{"formula": "Sc₂TiN₃", "sg": "Cmmm", "xc": "SevenNet-0 (machine-learned potential)", "atomic volume [Å^3/atom]": 10.8}
{"formula": "ordered Pb₃Zn₂Se₂Te₀.₅S₂.₅", "sg": "Pm", "xc": "PBEsol", "atomic volume [Å^3/atom]": 25.5}
{"formula": "Ge₂S₃H₂", "sg": "R3̄", "case": "at 3 GPa", "xc": "HSE06+D3", "cell length a [Å]": 9.235, "c [Å]": 20.58, "mass per unit volume [g/cc]": 3.191, "average nearest-neighbor distance [Å]": 1.808, "minimum distance from H to its nearest neighbors [Å]": 1.503, "longest center-to-vertex distance in the H coordination polyhedron [Å]": 1.520}
{"formula": "stannite-type Cu₂ZnSiTe₄", "case": "+1.5% biaxial strain in the (110) plane", "experimental value": "unstrained Cu2ZnSiTe4 (stannite, I-42m): band gap = 1.47 eV (300 K, direct)", "xc": "B3LYP", "remark": "doubtful: the k-points may have missed a band edge, or a crossing of bands", "calculated band gap [eV]": 1.31}
{"formula": "MgAg₂HfSe₄", "sg": "I4̄", "xc": "BEEF-vdW", "remark": "without LO-TO splitting", "highest-frequency Γ mode without LO–TO splitting [cm^-1]": 252}
{"formula": "In₃BN₄", "sg": "P6̄m2", "xc": "LDA", "remark": "doubtful: it includes the strain energy of another functional's geometry", "ΔH_f [eV/atom]": 0.36}
{"formula": "Fr₄ZnP₂", "sg": "R3̄m", "xc": "TASK", "calculated lowest direct bandgap [eV]": 2.588}
{"formula": "Ag2PbS3", "sg": "Cc", "xc": "PBEsol", "N(E) within ~0.4 eV of E_F [states/eV per atom]": 0.399}
{"formula": "TiPtPb", "sg": "F-43m", "case": "on the lattice of HfPtPb", "xc": "LDA", "ν (Hill average)": 0.321, "polycrystalline longitudinal sound velocity [km/s]": 3.694, "speed of sound (shear waves, polycrystal) [km/s]": 1.895, "Debye temperature (elastic) [K]": 228.2}
{"formula": "BaMg2LaNi", "sg": "P4/mmm", "xc": "PBEsol+SOC", "N(E) within ~0.2 eV of E_F [states/eV per atom]": 0.641}
{"formula": "ordered KLi₂Sb₀.₅As₀.₅", "sg": "Pmm2", "xc": "DD-r2SCANH", "calculated lowest direct bandgap [eV]": 1.804, "median photon energy hν for optical transitions [eV]": 4.702}
{"formula": "Sr2AlNbO6", "sg": "Fm-3m", "case": "+1.5% biaxial strain in the (001) plane", "xc": "HSE06", "calculated band gap [eV]": 4.50}
{"formula": "In2Si2O7", "sg": "P21/m", "case": "+1.5% uniaxial strain along [100]", "experimental value": "unstrained In2Si2O7 (C2/m): volume = 11.89 Å³/atom (300 K, diffraction)", "xc": "PBEsol", "atomic volume [Å^3/atom]": 11.9}
{"formula": "CrPt5", "sg": "P4/mmm", "case": "-1% biaxial strain in the (001) plane", "xc": "vdW-DF2", "magnetic moment per atom [μB per atom]": 0.17}
{"formula": "LiZrPt2", "sg": "P4/mmm", "xc": "MACE-MPA-0 (machine-learned potential)", "lowest q = 0 optical phonon frequency ν_opt (minus sign if imaginary) [cm^-1]": 89.49}
{"formula": "Sr₂CuSb", "sg": "Fm3̄m", "xc": "PBEsol", "remark": "doubtful: the gap is so narrow that the bands may be inverted", "CBM effective mass [m0]": 0.15}
{"formula": "NaNCO", "sg": "Pm", "xc": "r2SCAN50", "calculated lowest direct bandgap [eV]": 9.067, "median photon energy hν for optical transitions [eV]": 11.83}
{"formula": "orthorhombic sodium tetrafluoroborate", "case": "+2.4% uniaxial strain along [001], other dimensions held", "experimental value": "unstrained NaBF4 (Cmcm): refractive index = 1.3068 (at 589 nm, greatest principal value, optical mineralogy)", "xc": "PBEsol", "lowest q = 0 optical phonon frequency ν_opt (minus sign if imaginary) [cm^-1]": 53.40, "average electronic part of the relative permittivity": 1.770, "isotropically averaged refractive index n(λ → ∞)": 1.330}
{"formula": "wurtzite-stannite copper zinc silicon selenide", "experimental value": "smallest direct gap = 2.35 eV (wurtz-stannite, 300 K)", "xc": "r2SCAN", "calculated lowest direct bandgap [eV]": 0.927}
{"formula": "Bi2FeAlO6", "sg": "P4/mmm", "xc": "PBEsol", "N(E) within ~0.2 eV of E_F [states/eV per atom]": 0.359, "spin polarization P close to the Fermi level [%]": -75.34, "largest atomic spin magnetic moment [Bohr magnetons]": 1.148}
{"formula": "ordered In₀.₈Al₀.₁Ga₀.₁P₀.₆As₀.₄", "sg": "C2", "xc": "PBEsol", "CBM effective mass [m0]": 0.03}
{"formula": "ordered EuS₀.₅Te₀.₅", "sg": "P4/mmm", "xc": "MACE-MPA-0 (machine-learned potential)", "C44 [GPa]": 19.24, "ν (Hill average)": 0.237, "polycrystalline longitudinal sound velocity [km/s]": 3.504, "speed of sound (shear waves, polycrystal) [km/s]": 2.058, "Debye temperature (elastic) [K]": 217.4}
{"formula": "ordered In₀.₇₅Ga₀.₂₅Te", "sg": "Pmmm", "case": "-2.4% uniaxial strain along [010], other dimensions held", "xc": "PBEsol", "N(E) within ~0.2 eV of E_F [states/eV per atom]": 0.424, "E(ε) − E(0) [meV per atom]": 4.431, "uniaxial stress (tension positive) [GPa]": -2.381}
{"formula": "Ag₃TlHfS₄", "sg": "P4̄3m", "xc": "BLYP", "bulk modulus [GPa]": 26}
{"formula": "Ag₂HgSiS₄", "sg": "Pmn2₁", "xc": "HSE06", "cell length a [Å]": 7.700, "cell parameter along the b axis [Å]": 7.072, "c [Å]": 6.629, "mass per unit volume [g/cc]": 5.268, "average nearest-neighbor distance [Å]": 2.285, "minimum distance from Si to its nearest neighbors [Å]": 2.124}
{"formula": "MgMnIrPt", "sg": "F4̄3m", "xc": "HSEsol", "remark": "not the ground state", "C44 [GPa]": 117.0, "largest atomic spin magnetic moment [Bohr magnetons]": 4.210, "ν (Hill average)": 0.304, "polycrystalline longitudinal sound velocity [km/s]": 4.584, "speed of sound (shear waves, polycrystal) [km/s]": 2.432, "Debye temperature (elastic) [K]": 332.0}
{"formula": "Ca₄Ni₄Pb", "sg": "C2/m", "xc": "LDA", "remark": "doubtful: it includes the strain energy of another functional's geometry", "ΔH_f [eV/atom]": -0.14}
{"formula": "HfPd₂NiGe₂", "sg": "P4̄m2", "xc": "r2SCAN", "N(E) within ~0.2 eV of E_F [states/eV per atom]": 0.627}
{"formula": "WPt4Ag3", "sg": "I4/mmm", "xc": "HSE06", "N(E) within ~0.2 eV of E_F [states/eV per atom]": 0.304, "VRH shear modulus G [GPa]": 69.61, "VRH Young's modulus [GPa]": 184.8, "C11 [GPa]": 246.4, "C12 [GPa]": 151.6, "C13 [GPa]": 145.8}
{"formula": "ordered Mg₀.₂Cd₀.₄Hg₀.₄Te", "sg": "I4̄m2", "case": "+2% uniaxial strain along [001], other dimensions held", "xc": "PET-MAD-S 1.6 (machine-learned potential)", "E(ε) − E(0) [meV per atom]": 2.064, "uniaxial stress (tension positive) [GPa]": 0.932}
{"formula": "Cr2AgSe4", "sg": "Fd-3m", "case": "spins parallel", "xc": "AM05", "largest atomic spin magnetic moment [Bohr magnetons]": 2.869}
{"formula": "cubic perovskite RbPbCl3", "sg": "Pm-3m", "xc": "r2SCAN+SOC", "atomic volume [Å^3/atom]": 35.9}